trigonal SnPtS4 in P-3m1, no. 164
functional: PBE+D3(BJ)
lattice constant a: 3.614 Å
lattice constant c: 10.66 Å
density: 6.089 g/cm³
mean distance to the nearest neighbour: 2.485 Å
shortest distance from Pt to its first shell of neighbours: 2.401 Å
longest distance from Pt to its first shell of neighbours: 2.401 Å

WMo2VS8 in Pmm2, -1.5% biaxial strain in the (100) plane
functional: PBE+D3(BJ)
lattice constant a: 3.164 Å
lattice constant b: 11.68 Å
lattice constant c: 5.380 Å
density: 5.704 g/cm³
mean distance to the nearest neighbour: 2.367 Å
shortest distance from S to its first shell of neighbours: 2.341 Å

rhombohedral Na2TiMoO6 in R3, no. 146, +3% equibiaxial strain in (0001)
functional: DFT-PBEsol
lattice constant a: 5.556 Å
lattice constant c: 13.19 Å
density: 4.037 g/cm³
mean distance to the nearest neighbour: 1.965 Å
shortest distance from Na to its first shell of neighbours: 2.514 Å
longest distance from Na to its first shell of neighbours: 2.570 Å

rhombohedral ordered Sc0.6In0.4N in R-3m, no. 166, -3% equibiaxial strain in (0001)
functional: DFT-PBEsol
lattice constant a: 3.137 Å
lattice constant c: 39.56 Å
density: 6.421 g/cm³
mean distance to the nearest neighbour: 2.222 Å
shortest distance from In to its first shell of neighbours: 2.282 Å
longest distance from In to its first shell of neighbours: 2.283 Å

BiSbSeTe2, atomically thin sheet
functional: DFT-PBE
lattice constant a: 4.284 Å
lattice constant b: 7.441 Å
mean distance to the nearest neighbour: 2.994 Å
height between the outermost atoms: 7.205 Å
shortest distance from Sb to its first shell of neighbours: 2.943 Å
longest distance from Sb to its first shell of neighbours: 3.155 Å

orthorhombic CuFeCoAu in Pmm2, no. 25
functional: DFT-PBE
lattice constant a: 2.986 Å
lattice constant b: 3.023 Å
lattice constant c: 5.954 Å
density: 11.59 g/cm³
mean distance to the nearest neighbour: 2.526 Å
shortest distance from Au to its first shell of neighbours: 2.683 Å

clinopyroxene MgGeO3, ε_[001] = +4.5%, uniaxial
functional: DFT-PBE
lattice constant a: 9.688 Å
lattice constant b: 8.940 Å
lattice constant c: 5.462 Å
density: 4.159 g/cm³
mean distance to the nearest neighbour: 1.829 Å
longest distance from O to its first shell of neighbours: 1.854 Å
experiment: MgGeO3 (C2/c): a = 9.604, b = 8.937, c = 5.16 Å (298 K, X-ray powder diffraction, on the paper's own axes); unstrained MgGeO3 (ilmenite, R-3): density = 4.97 g/cm³

tetragonal LiMg14BiO16 in P4/mmm, no. 123, +2% equibiaxial strain in (001)
functional: DFT-PBEsol
lattice constant a: 8.755 Å
lattice constant c: 4.263 Å
density: 4.128 g/cm³
mean distance to the nearest neighbour: 2.079 Å
shortest distance from Li to its first shell of neighbours: 2.132 Å
longest distance from Li to its first shell of neighbours: 2.247 Å

monoclinic Sb4S4BrI3 in Pm, no. 6
functional: PBE+D3(BJ)
lattice constant a: 8.388 Å
lattice constant b: 4.026 Å
lattice constant c: 10.02 Å
density: 5.282 g/cm³
mean distance to the nearest neighbour: 2.697 Å
β of the conventional cell: 90.47 °

Ge5Si3 in P3m1, +2% biaxial strain in the (0001) plane
functional: DFT-PBE
lattice constant a: 4.065 Å
lattice constant c: 13.00 Å
density: 3.993 g/cm³
mean distance to the nearest neighbour: 2.455 Å
shortest distance from Ge to its first shell of neighbours: 2.431 Å
longest distance from Ge to its first shell of neighbours: 2.492 Å

TaVO5 in I4mm, at 8 GPa
functional: DFT-PBEsol
lattice constant a: 5.046 Å
lattice constant c: 8.780 Å
density: 4.633 g/cm³
mean distance to the nearest neighbour: 1.764 Å
shortest distance from Ta to its first shell of neighbours: 1.834 Å
longest distance from Ta to its first shell of neighbours: 1.894 Å

monoclinic Ta2MoReS8 in Cm, no. 8, +2.4% equibiaxial strain in (100)
functional: r2SCAN+D3(BJ)
lattice constant a: 12.21 Å
lattice constant b: 3.320 Å
lattice constant c: 11.45 Å
density: 6.529 g/cm³
mean distance to the nearest neighbour: 2.429 Å
shortest distance from S to its first shell of neighbours: 2.394 Å

trigonal ordered Cd0.25Zn0.75O in P3m1, no. 156, ε_[0001] = +3%, uniaxial
functional: DFT-PBEsol
lattice constant a: 3.255 Å
lattice constant c: 11.20 Å
density: 6.021 g/cm³
mean distance to the nearest neighbour: 1.993 Å
shortest distance from O to its first shell of neighbours: 1.950 Å
longest distance from O to its first shell of neighbours: 2.209 Å

NaBiS2 in I41/amd, +1% biaxial strain in the (001) plane
functional: DFT-PBEsol
lattice constant a: 5.677 Å
lattice constant c: 11.57 Å
density: 5.273 g/cm³
mean distance to the nearest neighbour: 2.803 Å
shortest distance from Bi to its first shell of neighbours: 2.791 Å
longest distance from Bi to its first shell of neighbours: 2.841 Å

orthorhombic Ta2O5 in Pmmn, no. 59, +0.75% equibiaxial strain in (001)
functional: DFT-PBEsol
lattice constant a: 3.874 Å
lattice constant b: 13.11 Å
lattice constant c: 3.862 Å
density: 7.480 g/cm³
mean distance to the nearest neighbour: 1.945 Å
shortest distance from Ta to its first shell of neighbours: 1.916 Å
experiment: unstrained Ta2O5 (phase not stated): density = 7.93 g/cm³ (298 K)

rhombohedral double perovskite Ba2BiTaO6, -1% equibiaxial strain in (0001)
functional: DFT-PBE
lattice constant a: 6.093 Å
lattice constant c: 15.02 Å
density: 7.848 g/cm³
mean distance to the nearest neighbour: 2.189 Å
shortest distance from Ba to its first shell of neighbours: 2.736 Å
longest distance from Ba to its first shell of neighbours: 2.736 Å

Pd4Au3Ag2In3 in P-3m1, at 6 GPa
functional: DFT (r2SCAN)
lattice constant a: 4.539 Å
lattice constant c: 11.18 Å
density: 13.13 g/cm³
mean distance to the nearest neighbour: 2.741 Å
shortest distance from Au to its first shell of neighbours: 2.743 Å
longest distance from Au to its first shell of neighbours: 3.223 Å

In7P6As in Imm2
functional: DFT-PBE
lattice constant a: 4.235 Å
lattice constant b: 29.64 Å
lattice constant c: 5.982 Å
density: 4.708 g/cm³
mean distance to the nearest neighbour: 2.584 Å
shortest distance from P to its first shell of neighbours: 2.575 Å

triclinic WMoTeSe3 in P1, no. 1
functional: r2SCAN+rVV10
lattice constant a: 3.360 Å
lattice constant b: 5.811 Å
lattice constant c: 13.89 Å
density: 8.121 g/cm³
mean distance to the nearest neighbour: 2.560 Å
shortest distance from Se to its first shell of neighbours: 2.525 Å

BaSrZrSnO6 in F-43m
functional: DFT-PBEsol
lattice constant a: 8.258 Å
density: 6.261 g/cm³
mean distance to the nearest neighbour: 2.231 Å

eta-Mo3Ni3C
functional: DFT-PBE
lattice constant a: 11.04 Å

orthorhombic In7P3Sb4 in Imm2, no. 44, ε_[100] = -0.5%, uniaxial
functional: DFT-PBE
lattice constant a: 4.468 Å
lattice constant b: 4.493 Å
lattice constant c: 44.43 Å
density: 5.152 g/cm³
mean distance to the nearest neighbour: 2.721 Å
shortest distance from In to its first shell of neighbours: 2.634 Å

orthorhombic CaCO3 in Pnma, no. 62, +1% equibiaxial strain in (010)
functional: DFT-PBE
lattice constant a: 6.735 Å
lattice constant b: 8.461 Å
lattice constant c: 4.588 Å
density: 2.543 g/cm³
mean distance to the nearest neighbour: 1.515 Å
shortest distance from C to its first shell of neighbours: 1.294 Å
experiment: CaCO3 (aragonite, Pnma): a = 4.96, b = 7.964, c = 5.742 Å (single crystal, 300 K, Pmcn setting, single-crystal XRD, on the paper's own axes); unstrained CaCO3 (orthorhombic, Pnma): density = 2930 kg/m³ (298 K)

Cr6RuIrN2 in P4/mmm, +3% biaxial strain in the (001) plane
functional: DFT-PBE
lattice constant a: 3.922 Å
lattice constant c: 7.494 Å
density: 9.121 g/cm³
mean distance to the nearest neighbour: 2.076 Å
shortest distance from Ir to its first shell of neighbours: 2.713 Å
longest distance from Ir to its first shell of neighbours: 2.774 Å

trigonal TiMoTe4 in P-3m1, no. 164
functional: rev-vdW-DF2
lattice constant a: 3.622 Å
lattice constant c: 27.59 Å
density: 6.932 g/cm³
mean distance to the nearest neighbour: 2.756 Å
shortest distance from Mo to its first shell of neighbours: 2.747 Å
longest distance from Mo to its first shell of neighbours: 2.748 Å

trigonal MgZn3S2Se2 in P3m1, no. 156, at a pressure of 2 GPa
functional: DFT-PBEsol
lattice constant a: 3.899 Å
lattice constant c: 12.77 Å
density: 4.371 g/cm³
mean distance to the nearest neighbour: 2.346 Å
shortest distance from Mg to its first shell of neighbours: 2.394 Å
longest distance from Mg to its first shell of neighbours: 2.547 Å

PbCdS2 in I4/mcm, at 6 GPa
functional: DFT (r2SCAN)
lattice constant a: 7.061 Å
lattice constant c: 6.708 Å
density: 7.622 g/cm³
mean distance to the nearest neighbour: 2.679 Å
shortest distance from S to its first shell of neighbours: 2.551 Å
longest distance from S to its first shell of neighbours: 2.551 Å

rhombohedral Na2HfMoO6 in R3, no. 146
functional: DFT-PBEsol
lattice constant a: 5.503 Å
lattice constant c: 13.62 Å
density: 5.806 g/cm³
mean distance to the nearest neighbour: 2.018 Å

trigonal ordered Sn0.5Ge0.5 in P3m1, no. 156, -2% equibiaxial strain in (0001)
functional: DFT (r2SCAN)
lattice constant a: 4.230 Å
lattice constant c: 14.43 Å
density: 5.684 g/cm³
mean distance to the nearest neighbour: 2.581 Å
shortest distance from Ge to its first shell of neighbours: 2.483 Å
longest distance from Ge to its first shell of neighbours: 2.652 Å

Si3CGe2 in Imm2
functional: DFT-PBE
lattice constant a: 3.640 Å
lattice constant b: 11.03 Å
lattice constant c: 5.208 Å
density: 3.837 g/cm³
mean distance to the nearest neighbour: 2.095 Å
shortest distance from Ge to its first shell of neighbours: 2.373 Å

β-SnSe, -1% equibiaxial strain in (010)
functional: rev-vdW-DF2
lattice constant a: 4.219 Å
lattice constant b: 11.81 Å
lattice constant c: 4.236 Å
density: 6.222 g/cm³
mean distance to the nearest neighbour: 2.751 Å
shortest distance from Se to its first shell of neighbours: 2.751 Å
experiment: unstrained SnSe (Pnma): density = 6.179 g/cm³

Mo2ZrN3 in P-3m1, -1% biaxial strain in the (0001) plane
functional: DFT-PBE
lattice constant a: 2.968 Å
lattice constant c: 16.69 Å
density: 8.478 g/cm³
mean distance to the nearest neighbour: 2.169 Å
shortest distance from N to its first shell of neighbours: 2.119 Å
longest distance from N to its first shell of neighbours: 2.332 Å